Within HSE06, RbZn4As3 (space group R-3m, rhombohedral) is found to have a computed minimum direct band gap of 0.64 eV. Experimentally, RbZn4As3 (P4/mmm) has a band gap of 0.58 eV (polycrystal, Arrhenius fit of intrinsic resistivity above 595 K). Within HSE06, Mo2Te3Se (space group P3m1) is found to have a computed minimum direct band gap of 1.13 eV.